## XeF2 (space group #139)
HSE06+D3 results
calculated direct band gap: 4.832 eV

## Ca2ZnO3 (space group #71)
GGA-PBEsol results
conduction-band effective mass: 0.36 m_e

## MgRhCu2 (space group I-4m2)
rSCAN results
E_form: -0.16 eV/atom

## Ge3SnS2Se2 (space group #65)
PET-MAD-S 1.6 (machine-learned potential) results
remark: without LO-TO splitting
highest Γ-point phonon frequency: 210 cm^-1

## SnTaAsO6 (space group P312)
GGA-PBEsol results
calculated direct band gap: 1.756 eV

## V3Ta2NbC6 (space group #99)
SevenNet-0 (machine-learned potential) results
arithmetic mean of the Voigt and Reuss shear moduli: 94.27 GPa
E_VRH: 257.5 GPa
elastic modulus C11: 436.5 GPa
elastic modulus C12: 307.9 GPa
elastic modulus C13: 191.6 GPa
elastic modulus C33: 629.4 GPa

## ZrAuLi (space group #107), in the ZrAuCu lattice
GGA-PBEsol results
bulk resistivity × MFP, c direction: 66.12 10⁻¹⁶ Ω m²

## Ca2MgS3 (space group #164)
r²SCAN results
lowest zone-centre optic mode frequency (negative when imaginary): 128.2 cm^-1
Tr(κL)/3 at room temperature: 9.093 W/m·K
in-plane (⊥ c) lattice thermal conductivity at room temperature: 8.351 W/m·K
c-axis phonon thermal conductivity κph at room temperature: 10.58 W/m·K
average κL at room temperature (isotopically pure): 9.418 W/m·K

## CuSn2 (space group #140), in the AgSn2 lattice
HSE06 results
DOS near EF (about ±0.2 eV): 0.393 states/eV per atom

## MgCdSe2 (space group P-4m2), -2.4% biaxial strain in the (001) plane
LDA results
strain energy Es: 4.458 meV/atom
mean in-plane stress (negative in compression): -1.133 GPa

## TaNbAg (space group #129)
r2SCAN+SOC results
E_form: 0.14 eV/atom

## HfPt2SSe5 (space group P3m1), on the lattice of TiPt2SSe5
HSE06+D3(BJ) results
calculated direct band gap: 1.411 eV

## M-YTaO4, under an applied pressure of 1.5 GPa
HSE06 results
remark: without LO-TO splitting
highest Γ-point phonon frequency: 835 cm^-1
observed: YTaO4 (C2/c) at ambient pressure: highest zone-centre phonon 825 cm⁻¹ (powder, Raman at room temperature)

## Rb4H3Cl (space group Pm-3m)
GGA-PBEsol results
conduction-band effective mass: 0.48 m_e

## tetragonal MnN, uniaxial strain ∥ [110]: +3%, transverse dimensions constant
r2SCAN+rVV10 results
DOS near EF (about ±0.4 eV): 0.298 states/eV per atom
maximum local spin moment: 3.479 μ_B
strain energy Es: 7.435 meV/atom
uniaxial tensile stress (negative in compression): 8.357 GPa
observed: unstrained MnN (θ, tetragonally distorted rocksalt, I4/mmm): ordered moment 3.3 μB (for Mn, 298 K, neutron powder diffraction)

## Ca4BiSe2I (space group I4/mmm)
PET-OMat-S (machine-learned potential) results
average volume per atom: 30.7 Å³ per atom